Experiment gives CH3O2N3S (P-1) a volume of 11.45 Å³/atom (120 K, diffraction). At the r2SCAN+D4 level, CH<sub>3</sub>O<sub>2</sub>N<sub>3</sub>S [P-1] shows a volume of 11 Å³ per atom.

At the r2SCAN level, Heusler MgNi2In [Fm-3m] shows a density of 7.44 g/cm³, an energy above competing phases of 13 meV/atom, a cohesive energy of 3.54 eV/atom and a states at Fermi level of 0.57 per eV per atom.

At the r2SCAN level, MoNiAs [P-62m] shows a density of 9.51 g/cm³, an energy above competing phases of 44 meV/atom, a cohesive energy of 4.59 eV/atom and a states at Fermi level of 0.82 per eV per atom.

According to r2SCAN, CsAlF<sub>3</sub> [Fm-3m] has a volume of 18 Å³ per atom.